In the lab, AgF (Fm-3m) shows a volume of 14.89 Å³/atom (diffraction). When B1 AgF is calculated with PET-OMat-S (machine-learned potential), the average volume per atom is 15.8 Å³/atom.

We ran PBE+D3(BJ) on BiSeI [Pnma] (remark: doubtful) and found that its mh* (harmonic average over directions) is 0.594 m₀.

We ran GGA-PBE on GaPSe4 [I-4] (-3.6% biaxial strain in the (001) plane, other dimensions held) and found that its average nearest-neighbor distance is 2.269 Å, its shortest Se–neighbor distance in the first coordination shell is 2.234 Å and its maximum first-shell bond length around selenium is 2.449 Å.

We ran PW91 on a free-standing 2D crystal of SnSb2Te4 (+1.2% biaxial strain in its plane) and found that its calculated energy band gap is 0.56 eV.

We ran GGA-PBE on In3Co2Si [Fd-3m] and found that its formation enthalpy is 0.03 eV/atom.

When Al2PBi [R3m] is calculated with PET-OMat-S (machine-learned potential), the average volume per atom is 26.6 Å³/atom.

We ran r2SCAN+rVV10 on SrSnNbTiO6 [F-43m] (at 2.5 GPa) and found that its electronic DOS in a window of about ±0.2 eV centered on the Fermi energy is 0.255 states/eV per atom.

When TiZrHf2O8 [Cm] (-3% biaxial strain in the (010) plane) is calculated with GGA-PBE, the electron effective mass is 0.90 m₀.